Calculated properties

DFT-LDA predicts that antiperovskite FeCo3N (+1.2% uniaxial strain along [110]) has a density of states within about 0.2 eV of the Fermi level of 0.874 states/eV per atom, a spin polarisation near the Fermi level of -65.81 % and a largest spin moment on one atom of 2.990 μB.
r2SCAN meta-GGA gives ScIrCoGe (F-43m) (at 15 GPa) a density of states within about 0.2 eV of the Fermi level of 0.268 states/eV per atom, a mean Fermi velocity of 5.342 10⁵ m/s, a spin polarisation near the Fermi level of 88.74 % and a largest spin moment on one atom of 1.201 μB.
r2SCAN-L predicts that Pd5AuBi4 (Immm) (+2.25% shear strain between [010] and [001]) has a density of states within about 0.2 eV of the Fermi level of 0.466 states/eV per atom.
HSE06 hybrid DFT predicts that RhCoNi2Pt2 (Cm) has a density of states within about 0.2 eV of the Fermi level of 0.442 states/eV per atom, a spin polarisation near the Fermi level of -43.01 % and a largest spin moment on one atom of 2.341 μB.
BEEF-vdW gives TaRh2 (Cmmm) a density of states within about 0.2 eV of the Fermi level of 0.509 states/eV per atom.
DFT (PBEsol) predicts that Co3Fe2Ni2 (Imm2) (at 15 GPa) has a density of states within about 0.2 eV of the Fermi level of 1.432 states/eV per atom, a spin polarisation near the Fermi level of -8.94 % and a largest spin moment on one atom of 1.673 μB.
DFT-LDA gives LaC2 (lanthanum dicarbide) (Fm-3m) (on the lattice of LaN2) a density of states within about 0.2 eV of the Fermi level of 0.871 states/eV per atom and a mean Fermi velocity of 5.077 10⁵ m/s.
DFT (PBEsol) gives an atomically thin sheet of ordered GeS1.5Te0.5 (+1.6% biaxial strain in its plane) a density of states within about 0.2 eV of the Fermi level of 0.255 states/eV per atom and a mean in-plane stress, positive in tension of 1.575 N/m.
rMS-RPBEl predicts that Mg2Ag3PdAl4 (P1) (+1.6% uniaxial strain along [100]) has a density of states within about 0.2 eV of the Fermi level of 0.283 states/eV per atom.
SCAN predicts that MoRu3 (Pmm2) (+1% uniaxial strain along [010]) has a density of states within about 0.2 eV of the Fermi level of 0.871 states/eV per atom and a mean Fermi velocity of 4.702 10⁵ m/s.
r2SCAN+rVV10 predicts that Mo2WTe6 (C2/m) has a density of states within about 0.2 eV of the Fermi level of 0.525 states/eV per atom.
r2SCAN meta-GGA predicts that Ru4Co3 (I4/mmm) has a density of states within about 0.2 eV of the Fermi level of 1.087 states/eV per atom, a spin polarisation near the Fermi level of -36.28 % and a largest spin moment on one atom of 1.999 μB.
DFT-LDA predicts that Ag3SCl2 (Immm) has a density of states within about 0.2 eV of the Fermi level of 0.375 states/eV per atom.
DFT (PBEsol) gives PdCo2NiGe4 (Pm) a density of states within about 0.2 eV of the Fermi level of 0.392 states/eV per atom.
MVS gives YIrFeB2 (I-4m2) a density of states within about 0.2 eV of the Fermi level of 0.355 states/eV per atom.
DFT-LDA predicts that CoWP2 (P63/mmc) has a density of states within about 0.2 eV of the Fermi level of 0.461 states/eV per atom.
r2SCAN meta-GGA predicts that Ca2Au4Zn3Ga (P-4m2) (remark: doubtful) has a density of states within about 0.2 eV of the Fermi level of 0.404 states/eV per atom.
OFR2 gives Ru2AgCu4 (R3m) (+2.25% biaxial strain in the (0001) plane) a density of states within about 0.2 eV of the Fermi level of 0.888 states/eV per atom.
HISS gives UIrAl (P-62m) a density of states within about 0.2 eV of the Fermi level of 0.423 states/eV per atom, a spin polarisation near the Fermi level of 9.14 % and a largest spin moment on one atom of 1.954 μB. In the lab, it shows an ordered moment of 0.93 μB (for U, neutron diffraction).
MGGAC predicts that HfZr2O (C2) (at 3 GPa) has a density of states within about 0.2 eV of the Fermi level of 0.525 states/eV per atom.
DFT (PBEsol) gives YIrGe2 (Cmcm) a density of states within about 0.2 eV of the Fermi level of 0.418 states/eV per atom.
r2SCAN meta-GGA gives LaYCu4Si4 (Cmmm) a density of states within about 0.2 eV of the Fermi level of 0.239 states/eV per atom.
DFT (PBEsol) gives Ni2Pd2Si (Cmmm) a density of states within about 0.2 eV of the Fermi level of 0.671 states/eV per atom.
DFT (PBEsol) gives NbRuFeIn (F-43m) (+3% biaxial strain in the (001) plane, other dimensions held) a density of states within about 0.2 eV of the Fermi level of 0.298 states/eV per atom, a mean Fermi velocity of 1.901 10⁵ m/s, an energy relative to the unstrained cell of 38.78 meV/atom and a mean in-plane stress, positive in tension of 12.97 GPa.
DFT (PBEsol) predicts that Ta2Mn3Al (P4/mmm) has a density of states within about 0.2 eV of the Fermi level of 0.910 states/eV per atom, a spin polarisation near the Fermi level of -77.22 % and a largest spin moment on one atom of 0.876 μB.
SCAN+rVV10 gives Pt2Si (diplatinum silicide) (I4/mmm) (+3.6% biaxial strain in the (100) plane) a density of states within about 0.2 eV of the Fermi level of 0.244 states/eV per atom, a mean Fermi velocity of 11.49 10⁵ m/s, an energy relative to the unstrained cell of 28.01 meV/atom and a mean in-plane stress, positive in tension of 7.597 GPa.
DFT (PBEsol) gives Mo2WGe2 (P4/mbm) a density of states within about 0.2 eV of the Fermi level of 0.774 states/eV per atom, a shear modulus (Hill average) of 80.33 GPa, a Young's modulus (Hill average) of 216.1 GPa, an elastic constant C11 of 306.4 GPa, an elastic constant C12 of 218.7 GPa and an elastic constant C13 of 181.1 GPa.
DFT-LDA predicts that MnAgCuAl (F-43m) (-1% biaxial strain in the (001) plane) has a density of states within about 0.2 eV of the Fermi level of 0.348 states/eV per atom, a mean Fermi velocity of 7.433 10⁵ m/s, a spin polarisation near the Fermi level of -5.37 %, a largest spin moment on one atom of 3.326 μB, a magnetocrystalline anisotropy (positive for an easy axis) of -0.003 meV/atom and a magnetocrystalline anisotropy per volume (positive for an easy axis) of -0.034 MJ/m³.
r2SCAN+rVV10 gives NbTiMoSe6 (P3m1) a density of states within about 0.2 eV of the Fermi level of 0.313 states/eV per atom and a spin polarisation near the Fermi level of -26.89 %.
OFR2 predicts that Rh8FeCo (Cmmm) has a density of states within about 0.2 eV of the Fermi level of 1.339 states/eV per atom, a spin polarisation near the Fermi level of -4.41 % and a largest spin moment on one atom of 2.919 μB.
optB86b-vdW predicts that BaRh3Ni2 (P6/mmm) has a density of states within about 0.2 eV of the Fermi level of 1.220 states/eV per atom.
r2SCAN+rVV10 predicts that TaMoCo3Cu (R3m) has a density of states within about 0.2 eV of the Fermi level of 0.910 states/eV per atom, a spin polarisation near the Fermi level of -7.40 % and a largest spin moment on one atom of 1.886 μB.